Calculated properties

We ran HSE06 on cubic CuAl in Pm-3m ((001) plane strained biaxially by +0.8%) and found that its calculated electronic band gap is 0.0 eV. Experimentally, unstrained CuAl (body-centered orthorhombic) has a band gap of 0 eV (metallic, no gap). When monoclinic lanthanum ditelluride in C2/m (uniaxial [100] strain of +1.5%) is calculated with r²SCAN, the mean atomic volume is 37 Å3/atom. Measurements on unstrained LaTe2 (P4/nmm) find a volume of 31.74 Å³/atom (diffraction). When trigonal Hf3NbS8 in P-3m1 is calculated with rVV10, the formation energy is -1.5 eV/atom. We ran HSE06 on tetragonal LaYP2 in P4/mmm and found that its C33 is 188.8 GPa, its C44 is 44.72 GPa, its Hill-averaged Poisson ratio is 0.222, its polycrystalline P-wave velocity is 5.742 km/s, its aggregate shear-wave velocity VS is 3.433 km/s and its Debye temperature from elastic constants is 385.3 K. When NbTi5C6 in P-3m1 is calculated with PBEsol, the formation energy is -0.9 eV/atom. We ran PBEsol+D3(BJ)+U on Hg4S3Se in Pmm2 and found that its calculated electronic band gap is 0.0 eV. When tetragonal ordered AgIn0.5Ga0.5Se2 in I-4 is calculated with PET-MAD-S 1.6 (machine-learned potential), the frequency of the lowest Γ-point optical mode (negative values denote imaginary frequencies) is 23.96 1/cm. When monoclinic ordered K1.5Na0.5S2O5 in Pm is calculated with PBEsol, the electron effective mass m* is 2.63 mₑ.